LAK run on MgTe (magnesium telluride) [Pmmn, No. 59], (010) facet, 14.0 Å film finished: calculated direct gap Eg,dir = 3.102 eV [measured: bulk MgTe (F-43m): band gap 3.5 eV (quoted in the Experimental column of Table 1)]
DFT-PBEsol run on Hf4FeGa [P4/mcc] (remark: without LO-TO splitting) finished: maximum zone-center phonon frequency (no LO-TO splitting) = 256 cm-1
DFT-PBEsol run on ordered Sn₀.₅Ge₀.₂₅Si₀.₂₅ [Ama2, No. 40] finished: D(E) averaged from about 0.2 eV below to about 0.2 eV above EF = 0.106 states/eV per atom
DFT-PBEsol run on SnAlS₂ [I4/mcm, No. 140], (100) facet, 3.9 Å film finished: surface energy σ = 0.25 J m⁻²
MS-PBEl run on Co₅CrAs [P4/mmm, No. 123], neutral arsenic vacancy, 28-atom cell, from the pure elements (remark: doubtful: it includes the strain energy of another functional's geometry) finished: E_f = 4.12 eV
r2SCAN+D3(BJ) run on AgYBaS₂Se [Cmcm, No. 63], arsenic incorporated on the selenium sublattice, 1 in 6 finished: substitutional energy = 2.33 eV
DFT (r2SCAN) run on ScNaK₂F₆ [I4/m, No. 87], (100) facet, 8.9 Å film finished: ionisation energy = 7.11 eV
PET-MAD-S 1.6 (machine-learned potential) run on ZrPt6Zn5 [C2/m], neutral Zn vacancy (site 3 of 3), 36-atom cell, from the pure elements finished: E_f = 1.54 eV